Crystal  Symmetry  Case  Functional  Remark  Result  experimental value
Si4 Ti1 V1  Amm2, #38  -  PET-OMat-S (machine-learned potential)  without LO-TO splitting  highest-frequency Γ mode without LO–TO splitting 455 cm⁻¹  -
ordered Mg2Cd0.5Zn0.5As2  Pm, #6  (100) plane strained biaxially by -0.5%  GGA-PBEsol  doubtful: the k-points may have missed a band edge, or a crossing of bands  CBM effective mass 0.06 m_e  -
CuS (copper(II) sulfide)  P4_2/mmc, #131  ε = +1.6% along [100], all other strain components zero  GGA-PBEsol  doubtful  axial stress under uniaxial loading (tensile positive) 1.678 GPa  -
BaAl2HfO6  R32  -  GGA-PBEsol  -  atomic volume 11 Å3/atom  -
Ca1 Cl1 Ni1 P1  I-4m2, #119  -  GGA-PBE  -  density of states within about 0.2 eV of the Fermi energy 0.641 states/eV per atom  -
MoWTe4  -  sheet, +0.75% biaxial strain in its plane  HSE06@PBE  -  calculated min. direct gap 1.663 eV  -
Mg2TiGeO6  R3  -  PBE0  -  calculated min. direct gap 5.831 eV  -
Ba2 Ga1 O6 P1  Pmm2, #25  lattice fixed to that of Ba2GaVO6  vdW-DF-cx  doubtful  density of states within about 0.2 eV of the Fermi energy 0.046 states/eV per atom  -
ordered Sc0.5Al0.5N  P3m1, #156  at p = 20 GPa  GGA-PBEsol  -  unit-cell parameter a 3.412 angstrom; c-axis length 4.205 angstrom; volumetric mass density 3.916 g/cm3; average distance from each atom to its closest neighbor 1.970 angstrom; smallest first-neighbour distance of scandium 1.970 angstrom; distance from scandium to the furthest atom in its first coordination sphere 2.102 angstrom  -
B2 C1 Ge1 Mg1  Pmn2_1, #31  lattice fixed to that of CdB2CGe  GGA-PBEsol  -  density of states within about 0.2 eV of the Fermi energy 0.191 states/eV per atom  -
Cu3 Ni3 Sn2  Pmm2, #25  -  PET-OMat-S (machine-learned potential)  -  lowest zone-centre optic mode frequency (negative when imaginary) 93.90 cm⁻¹  -
PbGeCTe  -  sheet, +1% biaxial strain in its plane  rSCAN  -  density of states within about 0.2 eV of the Fermi energy 0.222 states/eV per atom; strain energy 3.369 meV/atom; mean in-plane 2D stress (positive = tensile) 2.349 N/m  -
Sb2 Se2 Te1  -  two-dimensional structure, in-plane εxx = εyy = +1.5%  rev-vdW-DF2  -  lowest zone-centre optic mode frequency (negative when imaginary) 45.35 cm⁻¹  -
LiBiO3 (lithium bismuthate)  R-3c, #167  at p = 2.5 GPa  r²SCAN  doubtful  hole effective mass (harmonic mean over directions) 2.387 m_e  -
Cd1 Mn2 Pd1 Sb2  Pm, #6  -  GGA-PBEsol  doubtful: the cells may differ in a second way, such as a distortion that only some of them made, so their differences needn't come from the stated change  average of the 8 shortest interatomic distances from the Pd site 2.735 angstrom  -
rock-salt indium arsenide  -  -  GGA-PBEsol  without LO-TO splitting  highest-frequency Γ mode without LO–TO splitting 122 cm⁻¹  InAs (F-43m): highest zone-centre phonon 221.8 cm⁻¹ (polycrystal, 295 K, micro-Raman)